Q: What does N12-SX give for a two-dimensional structure of SSb$_{4}$Te$_{5}$ [C2/m, No. 12] (2L)?
A: The calculated smallest direct gap is 0.746 eV.

Task: estimate the r²SCAN result for the (001) As$_{2}$CaPd surface [Cmcm, No. 63] (6.9 Å thick layer).
Answer: work function 4.19 eV

Q: What does BEEF-vdW give for the (101) MoRu$_{2}$Ti$_{3}$ surface [P4/mmm, No. 123] (11.6 Å thick layer) (remark: doubtful: it includes the strain energy of another functional's geometry)?
A: The surface energy is 2.69 J/m2.

Q: What does HSE give for YAuAgAl [F-43m]?
A: The density of states within about 0.4 eV of the Fermi level is 0.293 states/eV per atom.

Task: estimate the r²SCAN result for P substituting for N (site 7 of 8) in In$_{3}$N$_{8}$Sc$_{4}$Y [Cm, No. 8] (substitution level 1/16).
Answer: calculated widest gap near the Fermi level 1.317 eV and calculated gap between filled and empty levels 1.317 eV

Task: estimate the r²SCAN result for Lu substituting for Hf (15-fold site) in As$_{4}$Hf$_{2}$Pd$_{4}$Ti [P1, No. 1] (substitution level 1/6).
Answer: lattice constant a 3.868 Å, lattice constant b 6.509 Å, lattice constant c 7.678 Å, mean distance from the doped site to its 15 nearest neighbours 3.085 Å and change in volume per atom 0.662 %

Task: estimate the r²SCAN result for Ga$_{2}$LaSi$_{2}$ [P$\bar{3}$m1, No. 164].
Answer: density of states within about 0.4 eV of the Fermi level 0.366 states/eV per atom

Task: estimate the HSEsol result for the (11$\bar{2}$0) CuPt-ordered AsGa$_{2}$P surface [R3m, No. 160] (3.9 Å thick layer).
Answer: calculated band gap 2.42 eV
In the lab, bulk AsGa2P (alloy, F-43m) shows a band gap of 2.0 eV (300 K).

Task: estimate the GGA-PBEsol result for Ti4WMn5 [P4/mmm] (remark: without LO-TO splitting).
Answer: highest zone-center phonon 319 cm-1

Q: What does r²SCAN give for neutral antisite Y on the Pt sublattice (next to 3 Ga, 1 Pd, 3 Pt and 4 Y) in Ga$_{2}$PdPt$_{3}$Y$_{2}$ [P3m1, No. 156] (supercell size: 32 atoms)?
A: The mean outward shift of the defect site's first shell of neighbours is 0.101 Å and the largest shift of a host atom is 0.305 Å.

Q: What does HSE give for F substituting for O (next to 2 Ti and 1 W) in O$_{4}$TiW [I$\bar{4}$m2, No. 119] (5% F-doped) (remark: doubtful: the cell isn't fully relaxed)?
A: The density of states within about 0.4 eV of the Fermi level is 0.139 states/eV per atom.

Q: What does r2SCAN+rVV10 give for a neutral Sr vacancy (site 1 of 2) in Sr3Fe2SnO9 [P-3] (45-atom cell)?
A: The density of states within about 0.4 eV of the Fermi level is 0.174 states/eV per atom, the spin polarisation near the Fermi level is 39.30 %, the net spin moment of the cell is 22 μB and the largest spin moment on one atom is 3.100 μB.

Task: estimate the B3LYP result for La substituting for Sr (site 1 of 2) in Ba$_{7}$CaSr$_{4}$ [P$\bar{3}$m1, No. 164] (substitution level 1/16) (remark: doubtful).
Answer: calculated widest gap near the Fermi level 0.457 eV, calculated gap between filled and empty levels 0.457 eV, net spin moment of the cell 3 μB and largest spin moment on one atom 0.092 μB

Task: estimate the HSE result for the (11$\bar{2}$0) C$_{4}$MoSiW$_{2}$ surface [P3m1, No. 156] (4.7 Å thick layer) (remark: doubtful: this k-mesh is coarse for a metal).
Answer: ionization potential 4.85 eV

Q: What does r2SCAN+D3(BJ)+SOC give for the (100) alpha-Na$_{2}$O$_{4}$U surface (14.2 Å thick layer) (remark: doubtful: it includes the strain energy of another functional's geometry)?
A: The surface energy is 0.75 J/m2.

Q: What does r²SCAN give for Hg substituting for Cu in BiCs$_{4}$Cu$_{2}$Sb [Amm2, No. 38] (substitution level 1/8) (remark: doubtful)?
A: The substitution energy is 0.01 eV.